Computed values

Task: estimate the DFT (r2SCAN) result for Cu4Zn2Si2Se5S3 [P1].
Answer: mean atomic volume 19.9 Å³/atom

Q: What does SCAN+rVV10 give for Ni₃In₂Sn [P6/mmm]?
A: The mean atomic volume is 16.6 Å³/atom.

Task: estimate the TM result for zinc-blende magnesium selenide (under biaxial strain of +2.4% in the (111) plane).
Answer: mean atomic volume 26.6 Å³/atom

Q: What does hybrid DFT (HSE06) give for Ti2Bi [I4/mmm]?
A: The mean atomic volume is 20.0 Å³/atom.

Task: estimate the hybrid DFT (HSE06) result for titanium mononitride [P6̄m2].
Answer: mean atomic volume 9.7 Å³/atom
As measured, TiN (Fm-3m) has a volume of 9.51 Å³/atom (diffraction).

Task: estimate the DFT (r2SCAN) result for orthorhombic silver aluminum oxide (under biaxial strain of -1.2% in the (001) plane).
Answer: mean atomic volume 12.6 Å³/atom
Measurements on unstrained AgAlO2 (Pna21) find a volume of 12.73 Å³/atom (diffraction).

Q: What does DFT (PBEsol) give for MnRhCoSi [F-43m]?
A: The mean atomic volume is 11.9 Å³/atom.

Task: estimate the r2SCAN0 result for CdInPS [R3m].
Answer: mean atomic volume 25.2 Å³/atom

Task: estimate the MACE-MPA-0 (machine-learned potential) result for Ti₆Al₃C₂N [Cm] (under biaxial strain of +1.2% in the (010) plane).
Answer: mean atomic volume 13.9 Å³/atom

Task: estimate the hybrid DFT (HSE06) result for MgHfN₂ [R3̄m].
Answer: mean atomic volume 11.2 Å³/atom

Q: What does r2SCAN+D3(BJ)+SOC give for Y₃Li₂Ag [P4/mmm]?
A: The mean atomic volume is 24.6 Å³/atom.

Q: What does DFT (LDA) give for L12 TaIr₃ (pressurized to 6 GPa)?
A: The mean atomic volume is 14.2 Å³/atom.
When TaIr3 (Pm-3m) at ambient pressure is measured, the volume is 14.70 Å³/atom (diffraction).

Q: What does r2SCAN+D3(BJ) give for HOF [P2₁2₁2₁] (remark: doubtful: two programs disagree under rVV10)?
A: The mean atomic volume is 9.1 Å³/atom.

Task: estimate the MACE-MPA-0 (machine-learned potential) result for LaLuScMg3 [I4/mmm].
Answer: mean atomic volume 26.7 Å³/atom

Q: What does DFT (PBEsol) give for ZrMoN2 [Amm2]?
A: The mean atomic volume is 10.9 Å³/atom.

Task: estimate the DFT (PBEsol) result for Fr₂Ga₂P₂O [C2/m].
Answer: mean atomic volume 25.1 Å³/atom

Q: What does DFT (r2SCAN) give for Be₄SeO₃ [P4̄3m]?
A: The mean atomic volume is 9.2 Å³/atom.

Q: What does MACE-MPA-0 (machine-learned potential) give for Co₉CuPd₂ [Immm]?
A: The mean atomic volume is 11.9 Å³/atom.

Task: estimate the WC result for Cs₂LiBiBr₆ [Fm3̄m].
Answer: mean atomic volume 34.4 Å³/atom

Q: What does DFT (r2SCAN) give for ordered In₀.₄Al₀.₆N [I4̄m2]?
A: The mean atomic volume is 12.3 Å³/atom.

Task: estimate the HISS result for Sn₂Ge₉Si [P3m1].
Answer: mean atomic volume 24.1 Å³/atom

Task: estimate the DFT (r2SCAN) result for Zr₂Ta₂SiGe [Imma].
Answer: mean atomic volume 18.4 Å³/atom

Task: estimate the HISS result for Co₃AlNi₂ [P3m1].
Answer: mean atomic volume 12.3 Å³/atom

Task: estimate the GFN1-xTB (tight binding) result for ordered GaAs₀.₇₅Sb₀.₂₅ [I4̄2m].
Answer: mean atomic volume 25.3 Å³/atom

Q: What does MS1 give for In₃NAsSb [Cm]?
A: The mean atomic volume is 25.9 Å³/atom.

Task: estimate the DFT (PBEsol) result for InGaAl2N4 [P-42m] (at 5 GPa).
Answer: mean atomic volume 11.5 Å³/atom

Q: What does vdW-DF give for NiO₂F₂ [P1̄] (under uniaxial strain of -2.4% in the [010] direction)?
A: The mean atomic volume is 12.0 Å³/atom.

Task: estimate the TM result for Mo₃IrAgAl₃ [P3m1].
Answer: mean atomic volume 16.3 Å³/atom

Task: estimate the r2SCAN+D3(BJ) result for ZrTi₂S₃H₃Br₃ [Cm].
Answer: mean atomic volume 16.4 Å³/atom

Q: What does DFT (PBEsol) give for K2NiF4-type barium orthostannate (under uniaxial strain of -1% in the [110] direction)?
A: The mean atomic volume is 16.1 Å³/atom.
Experiment gives unstrained Ba2SnO4 (I4/mmm) a volume of 16.17 Å³/atom (diffraction).

Q: What does hybrid DFT (HSE06) give for mercuric sulfide [R3m]?
A: The mean atomic volume is 26.1 Å³/atom.
As measured, HgS (F-43m) has a volume of 25.05 Å³/atom (diffraction).

Task: estimate the hybrid DFT (HSE06) result for Ti5In3 [Cmmm].
Answer: mean atomic volume 18.5 Å³/atom